Calculated properties

Ta4AlGe in P4/nbm; PBE; magnetic moment: 0.00 μB per atom
Li4Pb2O3Cl2 in C2/m, monoclinic; HSE06; magnetic moment: 0.00 μB per atom
ScZr2OsCu2 in P-3m1, trigonal; r²SCAN; magnetic moment: 0.00 μB per atom
AcFe5As3 in P2_1/m, monoclinic; r²SCAN; magnetic moment: 0.93 μB per atom
Nb3Ni3Si2B in P-62m, hexagonal; r²SCAN; magnetic moment: 0.00 μB per atom
CsBaF3 in Pnma, orthorhombic; HSE06; magnetic moment: 0.00 μB per atom
KPF6 in R-3m, rhombohedral; PBE; magnetic moment: 0.00 μB per atom
RuBe2 in P-62m, hexagonal; PBE; magnetic moment: 0.00 μB per atom
CsNaO in P4/nmm, tetragonal; r²SCAN; magnetic moment: 0.00 μB per atom
Ir2SiS3 in P2_1, monoclinic; r²SCAN; magnetic moment: 0.00 μB per atom
CaGa2As2 in R-3m, rhombohedral; r²SCAN; magnetic moment: 0.00 μB per atom
LiAl3Cr2O8 in Imm2, orthorhombic; r2SCAN+U; magnetic moment: 0.00 μB per atom
Ba2CoRuO6 in I4/mmm, tetragonal; r²SCAN; magnetic moment: 0.00 μB per atom
Ba3Bi3CrO3 in P63/mmc; r²SCAN; magnetic moment: 0.00 μB per atom
SrCuP in P63/mmc; PBE; magnetic moment: 0.00 μB per atom
Gd2ThO2N2 in R-3m, rhombohedral; r²SCAN; magnetic moment: 0.00 μB per atom
K2MnCrSe4 in I-4, tetragonal; PBE; magnetic moment: 0.88 μB per atom
HfFe2Pd5 in P4/mmm; r²SCAN; magnetic moment: 0.90 μB per atom
UPSe in P4/nmm; PBE; magnetic moment: 0.75 μB per atom; vs expt.: UPSe (I4/mmm): saturation moment per atom 0.3433 μB (5 K, spontaneous moment from easy-axis magnetisation)
KAu3Ga2 in P6/mmm, hexagonal; r²SCAN; magnetic moment: 0.00 μB per atom
K2WTcO6 in Fm-3m, cubic; r2SCAN+rVV10; magnetic moment: 0.00 μB per atom
chalcopyrite CuBSe2; r2SCAN+rVV10; magnetic moment: 0.00 μB per atom
CuIrS3 in Pmma; r²SCAN; magnetic moment: 0.00 μB per atom
SbAs in Imm2, orthorhombic; r2SCAN+rVV10; magnetic moment: 0.00 μB per atom